trigonal cesium hexafluorohafnate (space group P-3m1), gap: HSE06, wavelength: 589, thickness: 500
functional: an independent-particle absorption spectrum (r2SCAN, shifted to HSE06's gap)
computed absorption onset offset E<sub>onset</sub> − E<sub>g</sub>: 0.17 eV
polarization anisotropy of the absorption onset: 0.09 eV

KNi2Te2 (space group I4/mmm)
functional: r2SCAN+rVV10
cell volume per atom: 23.4 Å3/atom

ferroelectric tin hypothiodiphosphate
functional: r2SCAN+rVV10, at 0 K, by one route
spontaneous polarization P<sub>s</sub>: 30.3 μC cm⁻²
measured: spontaneous polarisation 15 μC/cm² (ferroelectric, single crystal, 293 K, optical hysteresis loop)

cubic OsCa<sub>2</sub>H<sub>6</sub> (space group Fm-3m)
functional: HSE06
computed E<sub>g</sub> (direct): 4.00 eV

cubic ScHo<sub>3</sub>As<sub>4</sub> (space group Pm-3m)
functional: PBEsol, quasi-harmonic to first order
direction-averaged linear CTE at 300 K from PBEsol: 10.3 10⁻⁶/K
DFT-PBEsol average linear TEC in the range 300–1000 K: 10.7 10⁻⁶/K
PBEsol Grüneisen parameter γ at 300 K: 1.50
(∂P/∂T)_V at 300 K from PBEsol: 2.64 MPa/K

triclinic Re<sub>3</sub>Sr<sub>2</sub>O<sub>12</sub>Cl (space group P-1)
functional: HSE06, on the structure from r2SCAN, of the electrons alone, at long wavelengths
HSE06 refractive index: 1.600
optical birefringence from the HSE06 hybrid functional: 0.042

hafnium lead carbide MAX phase
functional: r2SCAN
cell volume per atom: 17.9 Å3/atom

orthorhombic Nb<sub>4</sub>Ag<sub>2</sub>O<sub>11</sub> (space group Cmm2)
functional: HSE06
computed E<sub>g</sub> (direct): 3.83 eV
theoretical density: 5.69 g/cm^3
measured: Nb4Ag2O11 (R3c): smallest direct gap 3.3 eV (powder, UV-visible diffuse reflectance)

tetragonal Sc<sub>2</sub>LiF<sub>7</sub> (space group P4/mbm)
functional: r2SCAN
compression modulus: 99 GPa

trigonal BePtSi<sub>3</sub> (space group P3m1)
functional: r2SCAN
cell volume per atom: 17.1 Å3/atom

cubic NiK<sub>2</sub>H<sub>6</sub> (space group Fm-3m)
functional: r2SCAN+rVV10
theoretical density: 1.96 g/cm^3
E<sub>compound</sub> − E<sub>competing</sub> phases: -56 meV per atom
cohesive energy E<sub>c</sub>: 2.59 eV per atom

rhombohedral Lu<sub>5</sub>SbTe<sub>4</sub> (space group R-3m)
functional: r2SCAN
formation energy per atom: -1.25 eV per atom